Simulation summary

compound	space group	system	method	remark	result	experimental value
Pt₂Te₃	R3̄m	+3.6% uniaxial strain along [0001]	DFT-r2SCAN	-	DOS within ~0.2 eV of E_F 0.258 states/eV per atom	-
O₄TaV	Cmmm	at 20 GPa	PW91	-	DOS within ~0.2 eV of E_F 0.551 states/eV per atom; spin polarization ratio near the Fermi energy 90.30 %; maximum atom-resolved spin moment 1.670 μB	-
ordered PbGe₀.₇₅Sn₀.₂₅	Pmm2	-	LAK	-	DOS within ~0.2 eV of E_F 0.213 states/eV per atom	-
AlAs₂Cl₂Nb	P2/m	-	DFT (LDA)	-	DOS within ~0.2 eV of E_F 0.410 states/eV per atom	-
Al₂CoIr	P4/mmm	-	DFT (LDA)	-	DOS within ~0.2 eV of E_F 0.351 states/eV per atom; mean Fermi velocity ⟨v_F⟩ 3.553 10⁵ m/s; maximum atom-resolved spin moment 0.000 μB	-
Ag₃Cu₃Sn₂	Pm	+3% uniaxial strain along [100]	PW91	doubtful: the k-mesh, or the interpolation on it, may be too coarse	DOS within ~0.2 eV of E_F 0.277 states/eV per atom	-
Ga₄P	P4̄3m	-	DFT (LDA)	-	DOS within ~0.2 eV of E_F 0.351 states/eV per atom	-
Hf₂N₄NbTi	Cmmm	-	DFT (LDA)	-	DOS within ~0.2 eV of E_F 0.401 states/eV per atom	-
Al₂CoNi	P4/mmm	at 16 GPa	DFT-PBEsol	-	DOS within ~0.2 eV of E_F 0.515 states/eV per atom; mean Fermi velocity ⟨v_F⟩ 4.086 10⁵ m/s	-
Fe2PtNiB2	Fmm2	-	r²SCAN+rVV10	-	DOS within ~0.2 eV of E_F 0.487 states/eV per atom; spin polarization ratio near the Fermi energy -47.76 %; maximum atom-resolved spin moment 2.616 μB	-
NbPtSe₂Te₂	P2/m	at 1 GPa	r²SCAN+rVV10	-	DOS within ~0.2 eV of E_F 0.688 states/eV per atom	-
C₅W₄Zr	P6̄m2	-	DFT-PBE	-	DOS within ~0.2 eV of E_F 0.346 states/eV per atom	-
BiCu₆In	Pmm2	-	DFT-PBE	-	DOS within ~0.2 eV of E_F 0.297 states/eV per atom	-
delta′-NNb	-	-	SCAN	-	DOS within ~0.2 eV of E_F 0.293 states/eV per atom; mean Fermi velocity ⟨v_F⟩ 4.412 10⁵ m/s; ΔE relative to the WC-type structure 211.7 meV atom⁻¹	-
Mo4SSeTe6	-	sheet, +1.5% biaxial strain in its plane	DFT-r2SCAN	-	DOS within ~0.2 eV of E_F 0.276 states/eV per atom	-
TaNbSi2	R-3m	-	DFT-PBEsol	-	DOS within ~0.2 eV of E_F 0.635 states/eV per atom; mean Fermi velocity ⟨v_F⟩ 5.019 10⁵ m/s	-
N₃Sc₂Y	P3̄m1	-4.5% biaxial strain in the (0001) plane	RPBE	-	DOS within ~0.2 eV of E_F 0.036 states/eV per atom	-
AsGe₂NbTe₅	P3m1	-	r²SCAN+rVV10	-	DOS within ~0.2 eV of E_F 0.489 states/eV per atom	-
AgNi	P4/mmm	-	DFT-r2SCAN	doubtful	DOS within ~0.2 eV of E_F 1.006 states/eV per atom; spin polarization ratio near the Fermi energy -65.48 %	-
N₂RuZr	P6̄m2	-	PW91	-	DOS within ~0.2 eV of E_F 0.721 states/eV per atom; mean Fermi velocity ⟨v_F⟩ 2.666 10⁵ m/s	-
S₂Se₂SnV	P6̄m2	-	DFT (LDA)	-	DOS within ~0.2 eV of E_F 0.401 states/eV per atom; spin polarization ratio near the Fermi energy -47.35 %; maximum atom-resolved spin moment 0.716 μB	-
Co₂Si₂Zr	I4/mmm	+0.75% shear strain between [100] and [001]	DFT (LDA)	-	DOS within ~0.2 eV of E_F 0.519 states/eV per atom	-
AgAl₄Ni₃	Cmmm	-	DFT-PBE	-	DOS within ~0.2 eV of E_F 0.325 states/eV per atom	-
L12 Ir₃Pa	-	-1.2% biaxial strain in the (001) plane	DFT-PBEsol	-	DOS within ~0.2 eV of E_F 0.461 states/eV per atom; mean Fermi velocity ⟨v_F⟩ 6.396 10⁵ m/s; strain energy 7.300 meV atom⁻¹; average of the two in-plane principal stresses (tension taken as positive) -6.048 GPa	-
Si5Ge2Sn3	R3m	at 3 GPa	DFT-PBEsol	doubtful	DOS within ~0.2 eV of E_F 0.138 states/eV per atom	-
CoAl2B6	R-3m	-	DFT-PBE	-	DOS within ~0.2 eV of E_F 0.345 states/eV per atom; spin polarization ratio near the Fermi energy -47.08 %; maximum atom-resolved spin moment 1.470 μB	-
Ba₂O₆RuSn	P4/mmm	-	DFT-PBE	-	DOS within ~0.2 eV of E_F 0.330 states/eV per atom; spin polarization ratio near the Fermi energy -21.36 %; maximum atom-resolved spin moment 1.294 μB	-
Ge3C	P3m1	-	DFT (LDA)	-	DOS within ~0.2 eV of E_F 0.117 states/eV per atom	-
AsGaNi₃Zn₃	Amm2	on the lattice of Ni3Zn3GaSb	DFT-PBEsol	-	DOS within ~0.2 eV of E_F 0.491 states/eV per atom	-
Ni	I4/mmm	at 2 GPa	AM05	-	DOS within ~0.2 eV of E_F 1.465 states/eV per atom; mean Fermi velocity ⟨v_F⟩ 3.072 10⁵ m/s; spin polarization ratio near the Fermi energy -67.21 %; maximum atom-resolved spin moment 0.588 μB	Ni (Fm-3m) at ambient pressure: ordered moment 0.62 μB (for Ni, neutron scattering)
HfSe₂SnTe₂	Pm	-	r²SCAN+D3(BJ)	-	DOS within ~0.2 eV of E_F 0.182 states/eV per atom	-
AlAuEr	F4̄3m	-	DFT-PBE	-	DOS within ~0.2 eV of E_F 2.365 states/eV per atom; mean Fermi velocity ⟨v_F⟩ 1.417 10⁵ m/s; spin polarization ratio near the Fermi energy -43.10 %; maximum atom-resolved spin moment 2.552 μB	-